Computed values

r2SCAN predicts that NbP [Fm-3m] has a density of states within about 0.2 eV of the Fermi level of 0.761 states/eV per atom. PBE predicts that Ti₆GaSb [P6̄m2] has a density of states within about 0.2 eV of the Fermi level of 1.034 states/eV per atom. LDA gives Pd₂Ge [P6₃/mmc] (P = 4.5 GPa) a density of states within about 0.2 eV of the Fermi level of 0.514 states/eV per atom. PBE gives Co₄HfZrSi₄ [C2/m] (strained +3.6% in shear between [001] and [010]) a density of states within about 0.2 eV of the Fermi level of 0.544 states/eV per atom, an energy relative to the unstrained cell of 7.220 meV/atom and a shear stress of 4.772 GPa. LDA gives AuCu₂Sn [P6̄m2] a density of states within about 0.2 eV of the Fermi level of 0.413 states/eV per atom and a mean Fermi velocity of 9.767 10⁵ m/s. PBEsol gives IrNi₃Ge₂Si₂ [Pm] ((001) in-plane biaxial strain of +2%) a density of states within about 0.2 eV of the Fermi level of 0.305 states/eV per atom, an energy relative to the unstrained cell of 8.330 meV/atom and a mean in-plane stress, positive in tension of 5.014 GPa. rSCAN predicts that CeNi₄Si [Cmmm] (remark: doubtful) has a density of states within about 0.2 eV of the Fermi level of 0.964 states/eV per atom. PBE gives B2 TiCo [Pm3̄m] a density of states within about 0.2 eV of the Fermi level of 0.905 states/eV per atom, a mean Fermi velocity of 3.395 10⁵ m/s, a spin polarisation near the Fermi level of 41.92 %, a shear modulus (Hill average) of 67.25 GPa, a Young's modulus (Hill average) of 177.4 GPa and an elastic constant C11 of 253.5 GPa. In experiments on it, the shear modulus is 54 GPa, the Young's modulus is 143 GPa and the C11 is 203 GPa (rectangular parallelepiped resonance). WC predicts that rock-salt lanthanum monosulfide [Fm3̄m] has a density of states within about 0.2 eV of the Fermi level of 0.577 states/eV per atom and a mean Fermi velocity of 6.907 10⁵ m/s. r2SCAN predicts that Hf4AlSiC2 [Pm] (at 20 GPa) has a density of states within about 0.2 eV of the Fermi level of 0.238 states/eV per atom. r2SCAN+rVV10 gives Ga4N [P-43m] a density of states within about 0.2 eV of the Fermi level of 0.454 states/eV per atom. AM05 predicts that Hf₃Zr₂N₅ [C2/m] (ε_[100] = -1%, uniaxial) has a density of states within about 0.2 eV of the Fermi level of 0.315 states/eV per atom.